formula & space group & case & theory & result & measured \\
\hline
Ni₂CoTeO₆ & R3 & neutral Te-on-Ni antisite (Te_Ni) (site 1 of 2), 40-atom supercell, referenced to the pure elements & PBE & E_f 2.42 eV & - \\
NbMoN2 & P-6m2 & neutral Mo-on-Nb antisite, 48-atom cell & r2SCAN & average outward relaxation of the first-neighbor shell around the defect -0.026 angstrom; maximum atomic displacement in the host lattice 0.027 angstrom & - \\
rock-salt BaSe & Fm-3m & (001) surface, 10.0 Å film & r2SCAN+D3(BJ) & computed energy band gap 2.33 eV & bulk BaSe (Fm-3m): band gap = 3.58 eV \\
MoW₂Si₆ & C222 & - & r2SCAN & cell parameter a 4.582 angstrom; unit-cell edge length b 7.942 angstrom; c 6.600 angstrom; calculated density 8.742 g/cm3; average distance from each atom to its closest neighbor 2.559 angstrom; shortest interatomic distance 2.552 angstrom & - \\
chalcostibite CuSbS₂ & Pnma & - & PET-OMat-S (machine-learned potential) & formation energy from the elements -0.25 eV atom⁻¹ & formation enthalpy = -127 kJ/mol, or -0.329 eV per atom (at 298 K, by electromotive force measurements) \\
B20 CoSi (001) & P2₁3 & film thickness 8.8 Å & LDA & WF 4.73 eV & CoSi (P213): work function = 4.87 eV (polycrystal) \\
CoFe₇ & Im3̄m & - & LAK & DOS within ~0.4 eV of E_F 0.542 states/eV per atom; DOS spin polarization near E_F -59.65 %; maximum spin magnetic moment on a single atom 2.815 Bohr magnetons & - \\
TaMgN₂ (110) & P4/mmm & film thickness 6.5 Å & PBEsol & DOS within ~0.2 eV of E_F 0.141 states/eV per atom & - \\
Cd2MgZnS3Te & Pm & Tl substituting for Cd (next to 3 S and 1 Te), 1 in 8 & r2SCAN & cell parameter a 6.810 angstrom; unit-cell edge length b 4.211 angstrom; c 7.218 angstrom; average distance from the impurity site to the 4 nearest atoms 2.817 angstrom; relative variation of the volume per atom 1.613 % & - \\
Al₂Ga₂SiGeO₁₀ & P1 & - & r2SCAN & formation energy from the elements -2.58 eV atom⁻¹ & - \\
PdPtSi₂ (010) & Pmc2₁ & film thickness 6.1 Å & PBE & DOS within ~0.2 eV of E_F 0.459 states/eV per atom & - \\
CaBaSi₄ (110) & C222₁ & film thickness 13.0 Å & BLYP & WF 2.43 eV & - \\
ZrSrO₃ (001) & Pnma & film thickness 5.8 Å & r2SCAN & ionization potential 5.57 eV & - \\
Sn₃CuO₄ & I4mm & nanosheet, thickness 1 layer & rev-vdW-DF2 & energy of cleavage 0.32 J m⁻² & - \\
InP & - & thin (110)-oriented layer, ca. 8 Å thick, outermost phosphorus exchanged for antimony & RPBE+D3 & CBM depth below vacuum 3.57 eV & - \\
Th₂SbN₂ & I4/mmm & neutral interstitial Th (Thᵢ), biaxially strained by -2% in the (001) plane, cell of 25 atoms & r2SCAN & DOS within ~0.4 eV of E_F 0.210 states/eV per atom & - \\